First-principles data

Crystal  Symmetry  Case  Functional  Remark  max. atomic spin moment ms [μ_B]  experiment
EuCuAlF6  P-31c  -  PBE+U  -  6.740  -
VHfCN  P4/mmm  -  MS2  doubtful  0.060  -
Ca2TiRuO6  P4/mmm  -  rVV10  doubtful  0.384  -
orthorhombic Al₆NiCoRu₄  Cmmm  -  optB86b-vdW  -  0.356  -
rhombohedral MnCu₅F₈  R3̄m  -  r2SCAN  -  4.610  -
rhombohedral NiCdO₂  R3̄m  -  LDA  -  1.434  -
tetragonal Nb₄Co₄Si₇  I4/mmm  -  PBE  -  0.000  -
matlockite-type neodymium oxychloride  -  ε_[100] = +1.5%, uniaxial  MS2  -  2.639  -
tetragonal SbVO₄  I4₁md  -  r2SCAN  -  1.840  -
tetragonal MnO₂ (manganese dioxide)  P4₂nm  -  r2SCAN  -  2.700  MnO2 (P42/mnm): ordered moment 2.34 μB (for Mn)
rhombohedral WNi₃O₆  R3  -  PBE  -  1.524  -
Re2CoSi  F-43m  -  HSE03  -  1.878  -
orthorhombic FeV₃O₄F₄  Ama2  -  PBE+U  -  4.300  -
WVS4  P-6m2  +1% biaxial strain in the (0001) plane  HSE06  -  1.021  -
orthorhombic NiMnNa₂O₃  P2₁2₁2₁  -  r2SCAN  -  4.330  -
monoclinic NiCo₂FeB₄  Pm  under 16 GPa pressure  PBE  -  0.000  -
rhombohedral ZrNi₃Cs₂F₁₂  R3̄m  -  r2SCAN  -  1.770  -
monoclinic NaFeO₂ (sodium ferrite)  C2/m  -  PBEsol  -  3.589  NaFeO2 (β, Pna21): ordered moment 4.2 μB (for Fe, 290 K)
orthorhombic MnRb₂Te₂  Ibam  -  PBE  -  4.821  -
cubic InOsBa₂O₆  Fm3̄m  -  HSE06  not the ground state  2.153  -
orthorhombic YCrO₃ (yttrium chromite)  Pnma  FM state  HSE06  -  2.873  YCrO3 (Pnma): ordered moment 2.96 μB (for Cr, 4.2 K)
orthorhombic CoMgO₂  Pmn2₁  -  LAK  -  2.638  -
hexagonal MnRh₂Ba₃O₉  P6₃/mmc  -  r2SCAN  -  3.940  -
Na4Cr3Fe3O12  F222  -  r2SCAN  -  3.920  -